DFT results

We ran PBEsol on Co3Ni3Sn2 (R3m) and found that its atomic volume is 12.5 Å³/atom.

We ran PBEsol on NiRu3W2 (Cm) (-1.2% biaxial strain in the (100) plane) and found that its atomic volume is 13.6 Å³/atom.

We ran PBEsol on Ga2NP (Pmn21) and found that its atomic volume is 15.3 Å³/atom.

When Hf2C (P-3m1) is calculated with AM05, the atomic volume is 16.1 Å³/atom.

When L10 FePt (+0.8% biaxial strain in the (001) plane) is calculated with optB88-vdW (remark: not the ground state), the atomic volume is 14.1 Å³/atom. In the lab, unstrained FePt (P4/mmm) shows a volume of 13.80 Å³/atom (diffraction).

We ran r2SCAN on In2CaI4 (C2/m) and found that its atomic volume is 41.9 Å³/atom.

When V4AlB5 (Amm2) (at 1.5 GPa) is calculated with PET-OMAD-S (machine-learned potential), the atomic volume is 9.3 Å³/atom.

When Zn2K2STeSe (Cm) is calculated with PBEsol, the atomic volume is 27.2 Å³/atom.

We ran SevenNet-l3i5 (machine-learned potential) on RuTlCsF6 (F-43m) and found that its atomic volume is 20.1 Å³/atom.

We ran PBEsol on Ga3PtIr2 (P4/mmm) and found that its atomic volume is 14.2 Å³/atom.

When Ti2SiGe (Pmmm) is calculated with r2SCAN, the atomic volume is 15.3 Å³/atom.

We ran HSE06 on GaCo3 (Cmcm) (no spin) and found that its atomic volume is 10.9 Å³/atom.

When YGeTaO6 (P42nm) is calculated with PBEsol, the atomic volume is 11.8 Å³/atom.

We ran LDA on CuAl2-type dichromium boride (at 1.5 GPa) and found that its atomic volume is 8.9 Å³/atom. In experiments on Cr2B (I4/mcm) at ambient pressure, the volume is 9.67 Å³/atom (diffraction).

We ran PET-OMAD-S (machine-learned potential) on Ta2ZrC3 (Immm) and found that its atomic volume is 11.4 Å³/atom.

When iron tetraboride (FeB4) (Pnnm) (-1.5% biaxial strain in the (001) plane) is calculated with PBEsol, the atomic volume is 6.9 Å³/atom. As measured, unstrained FeB4 (Pnnm) has a volume of 7.28 Å³/atom (diffraction).

We ran HSE06 on ordered Ta0.25Nb0.75Pt2 (Immm) and found that its atomic volume is 16.1 Å³/atom.

We ran PBEsol on MnLa2ZnO6 (R-3) and found that its atomic volume is 11.6 Å³/atom.

We ran r2SCAN+D3(BJ) on SiF2O3S2 (P3121) and found that its atomic volume is 15.1 Å³/atom.

We ran PBEsol on Sn2NiPd3Sb6 (R-3) and found that its atomic volume is 22.0 Å³/atom.

We ran MS-B86bl on Ga6P2AsSb3 (P3m1) (+2% biaxial strain in the (0001) plane) and found that its atomic volume is 26.2 Å³/atom.

We ran rVV10 on C6H14P4O4Te2 (P-1) (+1.2% biaxial strain in the (001) plane) and found that its atomic volume is 13.9 Å³/atom.

When Hg3MnSe4 (P-43m) (spins ferromagnetic) is calculated with LDA, the atomic volume is 26.5 Å³/atom.

We ran PBEsol on CdHgSeTe (Fmm2) and found that its atomic volume is 31.4 Å³/atom.